Computed values

At the PET-MAD-S 1.6 (machine-learned potential) level, hexagonal AlLi (P-6m2, #187) (remark: without LO-TO splitting) shows a highest phonon wavenumber at q = 0 (without LO–TO splitting) of 422 cm-1.

According to PBE, monoclinic ordered ZrSi0.75Ge0.25 (P2/m, #10) (keeping the Ti4Si3Ge lattice) has an average DOS within approximately ±0.2 eV of the Fermi level of 0.351 states/eV per atom.

According to PBEsol, orthorhombic ZrSiO4 (Cmmm, #65) has a calculated smallest valence-to-conduction band gap at the same k-point of 1.331 eV.

According to PBEsol, monoclinic CdMnTe2 (Cm, #8) ([100], [010] shear strain component = +2.25%) (remark: doubtful: the k-points may have missed a band edge, or a crossing of bands) has a mh* (harmonic average over directions) of 0.499 m_0.

According to LDA (VWN), rhombohedral TiBiFe2O6 (R3, #146) has a net magnetization of 0.02 μ_B/atom.

According to PBEsol, orthorhombic TiSi2O6 (C222, #21) has an atomic volume of 15.7 Å3/atom.

According to PET-OMat-S (machine-learned potential), Y3Ag4 (R-3) has a bulk elastic modulus of 65 GPa.

According to LDA, wurtzite Si0.5Ge0.5 has an elastic stiffness constant C33 of 199.9 GPa, an elastic stiffness constant C44 of 46.75 GPa, a polycrystalline Poisson's ratio ν (Hill average) of 0.217, a hardness (Vickers, empirical estimate) of 8.943 GPa, a vL (polycrystal) of 6.389 km s⁻¹ and a shear sound speed (polycrystalline) of 3.840 km s⁻¹.

At the rev-vdW-DF2 level, hexagonal BN (remark: doubtful) shows a mh* (harmonic average over directions) of 0.963 m_0.

At the r2SCAN+rVV10 level, hexagonal TaMoS4 (P-6m2, #187) shows an average DOS within approximately ±0.2 eV of the Fermi level of 0.373 states/eV per atom.

According to PBEsol, tetragonal ordered Sn0.2Si0.3Ge0.5 (I-4m2, #119) has a length of lattice vector a of 4.070 Å, a c-axis length of 28.85 Å, a mass density of 4.758 g/cm³, a mean NN distance of 2.462 Å, a shortest Sn–neighbor distance in the first coordination shell of 2.596 Å and a longest Sn bond length in the first coordination shell of 2.596 Å.

According to MACE-MPA-0 (machine-learned potential), YGaAl4N6 (Cm) has an atomic volume of 12.0 Å3/atom.

Experiment gives ZnF2 (P42/mnm) a bulk modulus of 105.2 GPa (adiabatic). At the revPBE+D3 level, ZnF2 (Pbcn) shows a bulk elastic modulus of 101 GPa.

In experiments on K2MnS2 (Ibam), a = 6.932, b = 12.636, c = 6.179 Å (diffraction, on the paper's own axes). According to r2SCAN, orthorhombic K2MnS2 (Ibam, #72) (remark: not the ground state) has a mass density of 2.400 g/cm³, a mean NN distance of 2.732 Å, a length of lattice vector a of 6.872 Å, a unit cell dimension b of 12.66 Å, a c-axis length of 6.272 Å and a mean bond length between the K site and its 10 nearest neighbours of 3.455 Å.

According to PET-OMat-S (machine-learned potential), hexagonal MnSe (P63/mmc, #194) has a bulk elastic modulus of 28 GPa.

At the WC level, orthorhombic YSc2InN4 (Pmm2, #25) shows a mh* (harmonic average over directions) of 0.385 m_0.

According to r2SCAN, orthorhombic Au2GeP2 (Cmcm, #63) has an atomic volume of 19.9 Å3/atom.

According to PBEsol, tetragonal RbLaSi2O6 (P4/mmm, #123) has an atomic volume of 10.1 Å3/atom.

At the RPBE level, hexagonal ordered NiSe0.5S0.5 (P-6m2, #187) (remark: doubtful: the average over energy may be far from the value at the Fermi level itself, and can even change the other way) shows an average DOS within approximately ±0.2 eV of the Fermi level of 0.697 states/eV per atom.

According to PBEsol, HfZrTiN3 (I4mm) (+2.25% biaxial strain in the (100) plane) has a c-axis length of 13.62 Å, a mass density of 8.825 g/cm³, a mean NN distance of 2.196 Å, a shortest Hf–neighbor distance in the first coordination shell of 2.143 Å, a longest Hf bond length in the first coordination shell of 2.338 Å and a perpendicular strain ε⊥ along the (100) normal of -1.475 %.

At the PBEsol level, trigonal AgCrS2 (P-3m1, #164) shows a mass density of 5.661 g/cm³, a mean NN distance of 2.475 Å, a length of lattice vector a of 3.504 Å, a c-axis length of 6.177 Å and a mean bond length between the Ag site and its 6 nearest neighbours of 2.712 Å.

According to HSE06@PBE, a 2D sheet of PbSnI4 has an ionization energy of 6.50 eV.

According to PET-OMat-S (machine-learned potential), rhombohedral SrZrPd2Bi2 (R3m, #160) has a bulk elastic modulus of 57 GPa.

According to PBE, monoclinic ordered Si0.5Ge2.5N4 (Pm, #6) ([010], [001] shear strain component = +0.75%) has a total energy per atom referenced to zero strain of 0.191 meV per atom and a shearing stress of 0.521 GPa.